We ran r²SCAN on the (11$\bar{2}$0) surface plane of rhombohedral silver indium ditelluride (AgInTe$_2$) (space group R$\bar{3}$m) (t$_{film}$ = 4.2 Å) (remark: doubtful: it includes the strain energy of another functional's geometry) and found that its surface energy is 0.15 J/m2.

When the neutral Se self-interstitial in rhombohedral NaBiSe$_2$ (space group R3m) (simulation box of 32 atoms) is calculated with DFT-LDA, the M$_{tot}$ per cell is 2 Bohr magnetons and the maximum site-projected spin moment is 0.858 Bohr magnetons.

We ran r²SCAN on a neutral Te vacancy (next to 3 Nb) in NbWTe4 (space group P-6m2) (24-atom cell, from the pure elements) (remark: doubtful: it includes the strain energy of another functional's geometry) and found that its formation energy is 1.73 eV.

We ran RPBE on B-site Ge in KBBF (KBe$_2$BO$_3$F$_2$) (1 in every 4 substituted) (remark: doubtful: it includes the strain energy of another functional's geometry) and found that its substitution energy E$_{sub}$ is 4.58 eV.

When orthorhombic Ti$_4$CSe (space group F222) is calculated with GGA-PBE, the average DOS within approximately ±0.4 eV of the Fermi level is 0.899 states/eV per atom.

When tetragonal Ti$_2$Cu (space group I4/mmm) is calculated with GGA-PBEsol, the average DOS within approximately ±0.4 eV of the Fermi level is 0.774 states/eV per atom.

When Al-site Sn (site 2 of 3) in trigonal Ga$_3$Al$_3$PSb$_5$ (space group P3m1) (1 in every 9 substituted) is calculated with optB88-vdW (remark: doubtful: it includes the strain energy of another functional's geometry), the substitution energy E$_{sub}$ is 1.22 eV.

We ran GGA-PBEsol on trigonal PbSbAsO$_6$ (space group P312) and found that its electron effective mass is 0.34 mₑ.

When orthorhombic nickel(II) aluminate (NiAl$_2$O$_4$) (space group Fddd) is calculated with rev-vdW-DF2, the maximum site-projected spin moment is 1.559 Bohr magnetons.

We ran r²SCAN on Cd2Hg2Mg3ZnSe8 (space group Cm) (remark: doubtful) and found that its direction-averaged hole mass m$_h$ (harmonic mean) is 0.311 mₑ.

We ran MACE-MPA-0 (machine-learned potential) on the neutral Ba self-interstitial in orthorhombic Li$_2$BaSi (space group Pmmn) (32-atom simulation cell, with respect to the elemental phases) and found that its formation energy is 1.44 eV.

When Rh-site Zn in tetragonal IrRhAl$_4$ (space group I4/mmm) (1 in every 4 substituted) is calculated with GGA-PBE, the unit cell dimension a is 6.106 angstrom, the c-axis lattice parameter is 5.533 angstrom, the average distance from the dopant site to its 10 nearest neighbors is 2.660 angstrom and the lattice volume change on a per-atom basis is -0.015 %.

We ran vdW-DF-cx on the (001) surface plane of cubic iridium ditelluride (IrTe$_2$) (space group Pa$\bar{3}$) (t$_{film}$ = 13.1 Å) and found that its average DOS within approximately ±0.2 eV of the Fermi level is 0.460 states/eV per atom.

When MoPt2Si3 (space group Pmc21) is calculated with vdW-DF, the average DOS within approximately ±0.4 eV of the Fermi level is 0.218 states/eV per atom.

When the (010) surface of Fe5CoNi2 (space group Cmm2) (5.8 Å film) is calculated with GGA-PBEsol, the total magnetic moment per atom is 2.07 μ_B/atom.

Measurements on bulk C (diamond, Fd-3m) find a band gap of 5.5 eV. We ran HSE06@PBE on the (111) surface of C (space group Fd-3m) (6.2 Å film, hydrogen-capped) and found that its theoretical band gap E$_g$ is 3.67 eV.